compound; space group; case; experiment; theory; remark; result
rhombohedral Cd₇Se₂Te₅; R3m; neutral Cd vacancy defect (site 1 of 7), 42-atom cell; Cd7Se2Te5 (alloy, F-43m): band gap = 1.39 eV (film, 295 K, band-edge); r2SCAN; -; "calculated largest energy gap near the Fermi level 0.531 eV; calculated occupied-unoccupied gap 0.000 eV"
orthorhombic Ca₂MgO₃; Immm; S-for-O substitution (site 2 of 2), 1 in 15; -; HSEsol; -; "calculated largest energy gap near the Fermi level 5.082 eV; calculated occupied-unoccupied gap 5.082 eV"
rhombohedral ordered Hg₀.₂₅Zn₀.₇₅Te; R3m; Al-for-Zn substitution (site 3 of 3), 8.33% Al; -; r2SCAN+D4; -; "calculated largest energy gap near the Fermi level 0.742 eV; calculated occupied-unoccupied gap 0.000 eV"
monoclinic GeS; P2₁/m; Pb-for-Ge substitution, 6.25% Pb; undoped GeS (Pnma): band gap = 1.6 eV; B3LYP; doubtful: the cells may differ in a second way, such as a distortion that only some of them made, so their differences needn't come from the stated change; "calculated largest energy gap near the Fermi level 1.630 eV; calculated occupied-unoccupied gap 1.630 eV"
tetragonal ordered PbS₀.₅Se₀.₅; P4mm; -; PbS0.5Se0.5 (alloy, Fm-3m): band gap = 0.33 eV (300 K); TM; -; "calculated largest energy gap near the Fermi level 0.441 eV; calculated occupied-unoccupied gap 0.441 eV"
monoclinic ZrO2; P21/c; Mg substituting for Zr, 1 in 8; undoped ZrO2 (monoclinic, P21/c): band gap = 5.83 eV (direct); DD-RSH-CAM; doubtful; calculated largest energy gap near the Fermi level 3.679 eV
trigonal Cd₅ZnSTe₅; P3m1; neutral S-on-Te antisite defect (site 2 of 5), 36-atom cell; -; GAM; -; "calculated largest energy gap near the Fermi level 0.351 eV; calculated occupied-unoccupied gap 0.351 eV"
monoclinic Ba₄Sr₂O₅N; C2; close pair; -; HSE06; doubtful: the run may have ended in a false, metastable or unconverged electronic or spin state; "calculated largest energy gap near the Fermi level 0.353 eV; calculated occupied-unoccupied gap 0.000 eV"
orthorhombic Rb₂PtC₄N₄; Imma; P-for-N substitution (2-fold site), 1 in 16; -; optPBE-vdW; -; "calculated largest energy gap near the Fermi level 2.492 eV; calculated occupied-unoccupied gap 2.492 eV"
monoclinic Pb₃Sn₂S₃Te₂; Cm; As-for-S substitution (next to 5 Pb and 1 Sn), 1 in 9; -; r2SCAN+rVV10; -; "calculated largest energy gap near the Fermi level 0.431 eV; calculated occupied-unoccupied gap 0.000 eV"
ZrSiO4; I41/amd; Sb substituting for Si, 1 in 6; undoped ZrSiO4 (body-centred tetragonal, I41/amd): band gap = 6.5 eV (approximate experimental value); DD-RSH-CAM; -; "calculated largest energy gap near the Fermi level 3.564 eV; calculated occupied-unoccupied gap 2.058 eV; cell spin magnetic moment 1 Bohr magnetons; maximum local spin moment 0.148 Bohr magnetons"
monoclinic CdZn₆O₇; C2; neutral O vacancy defect (site 3 of 4), 28-atom cell; -; DD-r2SCANH; -; "calculated largest energy gap near the Fermi level 2.910 eV; calculated occupied-unoccupied gap 2.910 eV"
trigonal Ca₄Mg₃H₁₄; P31m; -; -; rSCAN; -; "calculated largest energy gap near the Fermi level 3.558 eV; calculated occupied-unoccupied gap 3.558 eV"
rhombohedral BiGaO₃; R-3; -; -; DD-RSH-CAM; -; "calculated largest energy gap near the Fermi level 5.254 eV; calculated occupied-unoccupied gap 5.254 eV"
CdZn7Se2Te6; Pmm2; neutral Zn vacancy (site 4 of 5), 32-atom cell; -; HSE06; -; "calculated largest energy gap near the Fermi level 1.922 eV; calculated occupied-unoccupied gap 0.000 eV"
trigonal Hf₂ZrS₂Se₄; P-3m1; -; -; HSE06+D3(BJ); -; "calculated largest energy gap near the Fermi level 0.799 eV; calculated occupied-unoccupied gap 0.799 eV"